Formula & Space group & System & Functional & Remark & Result & expt. \\
\hline
β-GaN & - & temperature: 300 & Boltzmann equation in r2SCAN & - & mean lattice thermal conductivity in r2SCAN at 300 K 224.1 W/(m K); lattice thermal conductivity in its worst direction at 300 K by the Boltzmann equation in r2SCAN 224.11 W/(m K); ratio of the best direction's lattice thermal conductivity to the worst's at 300 K by the Boltzmann equation in r2SCAN 1.00; mean width of the phonons, as a share of their frequency, at 300 K by the Boltzmann equation in r2SCAN 0.16 %; share of the lattice thermal conductivity that is tunnelling between modes at 300 K by the Boltzmann equation in r2SCAN 0.55 % & GaN (P63mc): thermal conductivity 2 W/(cm K), or 200 W/(m K) (approximate) \\
GaCsBr4 & No. 62 & - & DD-r2SCANH with spin-orbit coupling & - & excess of the least direct gap over the band gap by DD-r2SCANH 0.00 eV & - \\
CrScTeO6(2-1-14) surface & No. 163 & - & r2SCAN+U & - & surface energy 1.4 J/m2 & - \\
Mo2Ti(10-11) surface & No. 164 & - & r2SCAN & - & work function 3.9 eV & - \\
Ga2Fe2As2O9 & No. 55 & - & r2SCAN+U & - & bulk modulus 89 GPa & - \\
AlLaF6 & No. 166 & - & r2SCAN & - & density 5.04 g/cm³; energy above competing phases 42 meV/atom; cohesive energy 5.75 eV/atom & - \\
TiHfZn2N4 & No. 7 & - & r2SCAN & - & electronic permittivity by r2SCAN 6.64 & - \\
CrAl3Be18O24 & No. 162 & - & r2SCAN+U, with HSE06's ε∞ & - & highest vibration at Γ, with the longitudinal shift 1098 cm⁻¹; width of negative permittivity between 770 and 1250 cm⁻¹ 248 cm⁻¹ & - \\
Ba2SrCa2Ge2N6 & C2/m & - & r2SCAN & - & formation energy -0.8 eV/atom & - \\
Dy9S8F11(100) surface & No. 44 & - & r2SCAN+rVV10 & - & surface energy 1.1 J/m2 & - \\
MoZrPbO6 & No. 160 & - & r2SCAN & - & net magnetic moment 0.0 μB/atom & - \\
Ga4Au3RbS8 & No. 55 & - & r2SCANh & - & computed least direct gap 2.88 eV; computed band gap with spin-orbit coupling 2.76 eV; density 5.05 g/cm³; energy above competing phases 71 meV/atom & - \\
Mn2SrO3 & No. 36 & - & r2SCAN+U, Reuss's bound at 300 K & - & Reuss bulk modulus at 300 K by r2SCAN+U 92.4 GPa & - \\
Au2BaGeS4 & No. 23 & - & r2SCAN & - & bulk modulus 33 GPa & - \\
CrVO4H2 & No. 31 & - & r2SCAN+rVV10 & - & largest atomic moment 2.43 μB; magnetisation 0.88 T; lead of parallel spins over the best other order 3 meV per magnetic atom & - \\
rock-salt RbH & - & - & r2SCAN & - & volume 27 Å³/atom & volume 27.35 Å³/atom (298 K, diffraction) \\
TiO2 & Pmmn & - & r2SCAN & - & net magnetic moment 0.0 μB/atom & - \\
In4CaSrAs4(01-11) surface & No. 164 & - & r2SCAN & may be polar & surface energy 0.7 J/m2 & - \\
chalcopyrite ZnSiAs2 & - & - & r2SCAN+rVV10 & - & formation energy -0.3 eV/atom & formation enthalpy -92.9 kJ/mol, or -0.241 eV/atom \\
AlCoBeO4 & No. 91 & - & r2SCAN+U & - & formation energy -2.5 eV/atom & - \\
AlGaTeSe & No. 186 & - & r2SCAN+D4 & - & shear modulus 16 GPa; Young's modulus 40 GPa & - \\
ZnTe2 & No. 205 & - & r2SCAN+rVV10 & - & volume 27 Å³/atom & - \\
alpha-VSr2O4 & No. 139 & double counting: following, bands: r2scan, kelvin: 600 & r2SCAN+DMFT at 600 K & - & resistivity's change with a tenth of the assumed scattering rate 54 % & - \\
Sn2Ba3S3 & No. 139 & - & r2SCAN+rVV10 & - & volume 32 Å³/atom & - \\
ThAl4C4 & P-3m1 & - & HSE06 & - & computed band gap 0.3 eV & - \\
BiThSb & No. 139 & - & r2SCAN, intrinsic part, bands filled at 300 K & - & spin Hall conductivity in r2SCAN 105 ħ/e S/cm; spin Hall conductivity in r2SCAN with the spin along its own flow 428 ħ/e S/cm & - \\
ZrSiO4 & No. 141 & temperature: 300 & HSE06 & - & lattice thermal conductivity in its best direction at 300 K by the Boltzmann equation in HSE06 23.73 W/(m K); mean lattice thermal conductivity with one isotope of each element at 300 K by the Boltzmann equation in HSE06 21.25 W/(m K); share of the heat-carrying phonons' scattering that is by four-phonon collisions at 300 K by the Boltzmann equation in HSE06 3.7 %; free path beyond which half of the heat is carried at 300 K by the Boltzmann equation in HSE06 50.5 nm; lattice thermal conductivity along a at 300 K by the Boltzmann equation in HSE06 19.41 W/(m K); lattice thermal conductivity along b at 300 K by the Boltzmann equation in HSE06 19.41 W/(m K) & thermal conductivity 0.0401 W/(cm K) (zircon, single crystal, in the basal plane, 318.7 K, natural crystal with some impurity) \\
InCdMg5NaO8 & No. 6 & - & r2SCAN & - & formation energy -2.3 eV/atom & - \\
Mo3Te3I & R-3 & - & r2SCAN, from the Fermi surface & - & mean plasma frequency 1.17 eV & - \\
kotulskite (PdTe) & No. 194 & - & r2SCAN & - & formation energy -0.4 eV/atom & formation enthalpy -37.7 kJ/mol (kotulskite, 298.15 K) \\
HgMg4LiSi & No. 123 & - & r2SCAN & - & width of the hyperbolic range of photon energy 0.00 eV; chroma C* 8; lightness L* 78; redness a* 4; yellowness b* -7; least plasma energy over polarisations 3.17 eV & - \\
K4RuSn4 & P4/mcc & - & r2SCAN & - & net magnetic moment 0.0 μB/atom & - \\